Computed values

DFT-PBEsol predicts that trigonal K2GeF6 (remark: without LO-TO splitting) has a highest zone-center phonon frequency of 583 cm-1. As measured, K2GeF6 (P-3m1) has a highest zone-centre phonon of 630 cm⁻¹ (powder, Raman). DFT-r2SCAN gives Co3NiAl6 (space group Amm2) (lattice parameters set to Ru3NiAl6 values) a density of states within about 0.2 eV of the Fermi level of 0.190 states/eV per atom, a spin polarisation near the Fermi level of 21.03 % and a largest spin moment on one atom of 1.212 μB. DFT-PBEsol predicts that Na2ScH5 (space group P4/mmm) (remark: doubtful: the cell is unstable against strain in DFT) has an elastic constant C11 of 36.50 GPa, an elastic constant C12 of 1.55 GPa, an elastic constant C13 of 2.61 GPa, an elastic constant C33 of 83.92 GPa and an elastic constant C44 of -26.73 GPa. DFT-HSE06 predicts that K2MnGeF6 (space group R-3) ((0001)-plane biaxial strain: +1%) has a largest spin moment on one atom of 4.636 μB, an energy relative to the unstrained cell of 0.789 meV/atom and a mean in-plane stress, positive in tension of 0.967 GPa. DFT-PBEsol predicts that Ni6PtPd (space group Cm) has a formation energy of 0.0 eV/atom. DFT-PBEsol predicts that RhCd3Cu4 (space group I4/mmm) (remark: without LO-TO splitting) has a highest zone-center phonon frequency of 204 cm-1. DFT-r2SCAN predicts that TlCdSbBr6 (space group P312) has a lowest optical phonon at the zone centre (negative if imaginary) of 19.11 cm⁻¹. HSE12s predicts that Hg3Zn3SSe5 (space group P3m1) ((0001)-plane biaxial strain: +2.4%) has a calculated smallest direct gap of 0.729 eV. DFT-PBEsol predicts that PtPd3Ni2Si3 (space group Amm2) has a formation energy of -0.7 eV/atom. N12 predicts that Ba2LaIrO6 (space group C2/m) ((001)-plane biaxial strain: +1%) has a density of states within about 0.2 eV of the Fermi level of 0.388 states/eV per atom, a spin polarisation near the Fermi level of -95.37 % and a largest spin moment on one atom of 1.111 μB. GW (G0W0@HSE06) gives Ga2AlN3 (space group P3m1) ((0001)-plane biaxial strain: -2%) a calculated smallest direct gap of 4.467 eV. In the lab, Ga2AlN3 (alloy, P63mc) shows a band gap of 4.09 eV (film, photoluminescence peak). DFT-HSE06 predicts that B6As5Sb (space group Pm) ((100)-plane biaxial strain: -3%) has a longest distance from As to its first shell of neighbours of 2.107 Å and a strain normal to the (100) plane of 1.026 %. DFT-r2SCAN predicts that tetragonal Mo5Si3 (under uniaxial strain of +1.5% in the [110] direction) has a volume of 14 Å³/atom. Experiment gives unstrained Mo5Si3 (I4/mcm) a volume of 14.17 Å³/atom (diffraction). DFT-r2SCAN gives Sc5AsTe4 (space group Immm) a density of states within about 0.2 eV of the Fermi level of 0.706 states/eV per atom, a shear modulus (Hill average) of 35.24 GPa, a Young's modulus (Hill average) of 90.40 GPa, a Poisson's ratio (Hill average) of 0.283, a longitudinal speed of sound in a polycrystal of 4.603 km/s and a transverse speed of sound in a polycrystal of 2.534 km/s. DFT-r2SCAN predicts that MgGe2Sn2O5 (space group Cm) has a calculated smallest direct gap of 2.028 eV. DFT-PBEsol predicts that LaAuGe (space group P6_3/mmc) has a density of states within about 0.2 eV of the Fermi level of 0.555 states/eV per atom.